formula, space group, case, theory, remark, result, observed
SnGeSi2O8, Pm, -, HSE06@PBE, -, calculated minimum direct band gap 3.926 eV, -
NbSe₂, -, free-standing 2D crystal, GFN1-xTB (tight binding), without LO-TO splitting, highest phonon wavenumber at q = 0 (without LO–TO splitting) 265 cm^-1, -
CdCoO₃, P4/mmm, -, PBEsol, -, V/N 10.2 Å^3/atom, -
Sc₄In₃YN₈, Pm, -, r²SCAN, -, V/N 12.3 Å^3/atom, -
vacancy-ordered double perovskite Cs₂PtBr₆, Fm3̄m, -, PBEsol, without LO-TO splitting, highest phonon wavenumber at q = 0 (without LO–TO splitting) 231 cm^-1, -
cinnabar HgTe, P3₁21, -, PBE, -, calculated minimum direct band gap 0.714 eV, "HgTe (F-43m): band gap 0 eV (a semimetal, at an unstated temperature)"
PtSi5C5Sn, P3m1, -, PBEsol, -, electronic DOS in a window of about ±0.4 eV centered on the Fermi energy 0.121 states/eV per atom, -
LaBiSc2O6, P4/mmm, -, PBEsol, -, ΔH_f -2.80 eV per atom, -
Mo₆SbS₈, R3̄, "+4.5% equibiaxial strain in (0001), other strain components zero", r²SCAN, -, electronic DOS in a window of about ±0.4 eV centered on the Fermi energy 0.463 states/eV per atom; E_strained − E_unstrained 31.16 meV atom⁻¹; average in-plane stress (tensile positive) 5.063 GPa, -
RuNiBr6, -, "sheet, on the lattice of RuNiCl6", PBEsol, -, ionization potential 5.58 eV, -
Hf₂TiCrN₄, P2/m, under biaxial strain of +3% in the (100) plane, PBE, -, distance from Hf to its farthest first-shell neighbor 2.249 Å; out-of-plane strain ε_⊥ for the (100) orientation -2.011 %, -
ZrTa₂HfN₄, Cmmm, under an applied pressure of 3 GPa, PBE, -, unit-cell parameter a 6.321 Å; unit-cell parameter b 8.949 Å; lattice parameter c 3.166 Å; mass density 12.76 g/cm^3; mean nearest-neighbour distance 2.222 Å; average distance from the Hf site to its 6 nearest neighbors 2.208 Å, -
CrNbS₄, -, "free-standing 2D crystal, in the CrNbSe₄ lattice", optB86b-vdW, -, electronic DOS in a window of about ±0.2 eV centered on the Fermi energy 0.382 states/eV per atom; DOS spin polarization near E_F 51.35 %; largest local magnetic moment (spin contribution) 2.680 μ_B, -
Hf2P, P-62m, -, PBEsol, -, V/N 17.4 Å^3/atom, -
MgHgZn₂O₄, Ima2, -, MACE-MPA-0 (machine-learned potential), -, ΔH_f -1.51 eV per atom, -
GaScO₃, P3m1, -, MACE-MPA-0+D3(BJ) (machine-learned potential), without LO-TO splitting, highest phonon wavenumber at q = 0 (without LO–TO splitting) 678 cm^-1, -
WSnS₄, P6̄m2, -, optB88-vdW, -, lowest Γ-point phonon frequency excluding acoustic modes (imaginary reported as negative) -25.59 cm^-1, -
ZrTiSi2, P21/m, "+1.6% biaxial strain in the (001) plane, other dimensions held", PBE, -, calculated energy band gap 0.00 eV, -
ZrSn₃S₈, C2/m, -, MACE-MPA-0+D3(BJ) (machine-learned potential), -, ΔH_f -0.80 eV per atom, -
TiPtAl₂, Fm3̄m, -, PBEsol, -, ΔH_f -0.62 eV per atom, -
Cd2Sb2O7, Fd-3m, -, PBE, -, average electron effective mass 0.19 m0, -
RbLaAsCl, R3m, -, PBEsol, -, unit-cell parameter a 4.432 Å; lattice parameter c 23.12 Å; mass density 4.240 g/cm^3; mean nearest-neighbour distance 3.085 Å; minimum first-shell distance around As 2.890 Å; distance from As to its farthest first-shell neighbor 2.890 Å, -
RePd9, P-6m2, -, LDA, -, mass density 13.34 g/cm^3; mean nearest-neighbour distance 2.695 Å; unit-cell parameter a 2.714 Å; lattice parameter c 22.33 Å; average distance from the Pd site to its 12 nearest neighbors 2.725 Å, -
InGa2AlO6, R3, +1.5% uniaxial strain along [0001], LDA, -, calculated energy band gap 2.53 eV, -
Ag₂CdPb, Pmm2, -, LDA, -, electronic DOS in a window of about ±0.2 eV centered on the Fermi energy 0.317 states/eV per atom; mean magnitude of the group velocity on the Fermi surface 8.658 10⁵ m/s, -
Na4SiCO6, C2, -, PBE, -, average electron effective mass 0.56 m0, -
Ta₂VN₃, P6̄, under biaxial strain of -1.5% in the (0001) plane, PBE, -, V/N 10.6 Å^3/atom, -
MnFe₂Ni, C2/m, under biaxial strain of +2% in the (001) plane, PBEsol, doubtful, net spin moment 0.51 μB/atom, -
MgZn₅O₆, P3m1, -3% axial strain in the [11̄00] direction, PBEsol, -, unit-cell parameter a 3.186 Å; lattice parameter c 15.71 Å; mass density 5.263 g/cm^3; mean nearest-neighbour distance 1.967 Å; minimum first-shell distance around Mg 1.952 Å; distance from Mg to its farthest first-shell neighbor 1.978 Å, -
Cu₂InAlO₄, Imm2, "-3% equibiaxial strain in (100), other strain components zero", PBEsol, -, direction-averaged hole mass m_h (harmonic mean) 2.682 m0; average in-plane stress (tensile positive) -15.59 GPa, -
SiO2, P6222, -, PBE, doubtful: it includes the strain energy of another functional's geometry, relative energy vs. the C2221 polymorph 8.98 meV atom⁻¹, -
HfZr₄C₂N₃, Cm, under biaxial strain of -2.4% in the (001) plane, AM05, -, electronic DOS in a window of about ±0.2 eV centered on the Fermi energy 0.242 states/eV per atom, -